First-principles data

At the DFT-PBEsol level, cubic NaBaCeAsO6 [#216] shows a volume of 13 Å³/atom.
At the PBE+D3(BJ) level, trigonal BiLuO3 [#156] shows a volume of 14 Å³/atom.
At the SevenNet-l3i5 (machine-learned potential) level, triclinic AgSnF6 [#2] (-3% equibiaxial strain in (001)) (remark: doubtful: it relaxed to a cell whose proportions differ from the given one's by over 8%) shows a volume of 16 Å³/atom. Measurements on unstrained AgSnF6 (P-1) find a volume of 14.73 Å³/atom (diffraction).
According to MACE-MPA-0+D3(BJ) (machine-learned potential), Y2GeSiO7 [Cm] has a volume of 14 Å³/atom.
According to optB88-vdW, monoclinic Ru2Co [#15] has a volume of 13 Å³/atom.
According to DFT-PBE, monoclinic AgCuS2 [#14] (-0.75% equibiaxial strain in (001)) has a volume of 20 Å³/atom.
At the SevenNet-l3i5 (machine-learned potential) level, MnP-type iron arsenide (-0.75% equibiaxial strain in (100)) shows a volume of 13 Å³/atom. In the lab, unstrained FeAs (Pnma) shows a volume of 13.81 Å³/atom (diffraction).
At the DFT-PBEsol level, monoclinic ZrTiCu2 [#8] (+1% axial strain in the [001] direction) shows a volume of 15 Å³/atom.
According to MACE-MPA-0 (machine-learned potential), orthorhombic CuBiSCl2 [#63] has a volume of 23 Å³/atom. As measured, it has a volume of 21.81 Å³/atom (diffraction).
According to GFN1-xTB (tight binding), tetragonal InAlP2 [#115] (-1% equibiaxial strain in (001)) has a volume of 24 Å³/atom.
According to SevenNet-l3i5 (machine-learned potential), rhombohedral barium manganate(V) [#166] has a volume of 16 Å³/atom. As measured, it has a volume of 15.53 Å³/atom (295 K, diffraction).
According to PW91, cubic Na3SI [#221] (relaxed from the R32 structure) has a volume of 30 Å³/atom.